Calculated properties

HISS run on RuIn3 intermetallic [P4_2/mnm], shear strain of +2.4% between the [001] and [110] directions finished: theoretical Eg (direct) = 1.187 eV, strain energy Es = 3.042 meV per atom, σ_shear = 1.848 GPa
HSE06 run on In3Al4P7 [R3m], +3.6% uniaxial strain along [1-100] finished: theoretical Eg (direct) = 2.333 eV
HSE06 run on yttrium scandium aluminum nitride (YScAlN3) [P3m1] finished: theoretical Eg (direct) = 2.646 eV
r2SCAN run on yttrium aluminum oxide (YAlO3) [P2_1/m] finished: theoretical Eg (direct) = 5.132 eV
TASK run on Cs4Pt2S2TeSe [Cm], 2 GPa finished: theoretical Eg (direct) = 1.897 eV
AM05 run on Be2PN3 [Cmc2_1], 2.5 GPa finished: theoretical Eg (direct) = 4.920 eV
r²SCAN+D3(BJ)-ATM run on Cd2Si2P3Bi [C2] finished: theoretical Eg (direct) = 0.857 eV
r²SCANh run on Na2AlGaS4 [I-42m] finished: theoretical Eg (direct) = 4.443 eV
GLLB-SC run on lithium oxide (LiO) [P-6m2], 4 GPa finished: theoretical Eg (direct) = 4.110 eV [expt.: LiO (P63/mmc) at ambient pressure: optical gap = 3.0 eV (powder, 295 K, UV/Vis diffuse reflectance)]
PBEsol run on cadmium zinc selenide (Cd3Zn4Se7) [R3] finished: theoretical Eg (direct) = 0.843 eV
HSE06 run on Pb2HfTiO6 [R3], on the lattice of Pb2HfZrO6 finished: theoretical Eg (direct) = 3.840 eV
M06-SX run on CdAs2 [Pna21] finished: theoretical Eg (direct) = 1.750 eV